## V2H (P42/nnm)
r²SCAN results
volume: 9.7 A^3/atom

## AgMgYb (No. 62)
r²SCAN results
volume: 23.9 A^3/atom

## SnSe₂ (No. 122)
HSE results
volume: 33.6 A^3/atom
measured: SnSe2 (P-3m1): volume 25.74 Å³/atom (diffraction)

## CuSO4·H2O (C2/c)
r²SCAN+rVV10 results
volume: 9.5 A^3/atom
measured: CuH2SO5 (P-1): volume 9.69 Å³/atom (100 K, diffraction)

## YbCaCs₂F₆ (No. 225)
GGA-PBE results
volume: 19.8 A^3/atom

## Ag2CuNbSe4 (I-4)
vdW-DF-cx results
volume: 24.4 A^3/atom

## AuI2 (P21/c)
r²SCAN+rVV10 results
volume: 32.7 A^3/atom

## Al₂Ru₂LaB (No. 123)
GGA-PBE results
volume: 16.9 A^3/atom
measured: volume 16.73 Å³/atom (295 K, diffraction)

## GaLiS₂ (No. 122)
r²SCAN results
volume: 20.0 A^3/atom
measured: GaLiS2 (Pna21): volume 19.90 Å³/atom (diffraction)

## Y2GaAs (Cmcm)
r²SCAN results
volume: 24.5 A^3/atom

## KOsO2(OH)2 (P21)
r²SCAN results
volume: 10.3 A^3/atom

## VKF₆ (No. 166)
PBE+U results
volume: 15.8 A^3/atom

## TlTe (No. 160)
vdW-DF-cx results
volume: 36.4 A^3/atom
measured: TlTe (I4/mcm): volume 32.37 Å³/atom (diffraction)

## InMgKAs₂ (No. 10)
HSEsol results
volume: 26.8 A^3/atom

## Ge₃Sb₄O₁₂ (No. 146)
GGA-PBE results
volume: 29.7 A^3/atom

## Cu₂BaSi₂ (No. 139)
GGA-PBE results
volume: 19.1 A^3/atom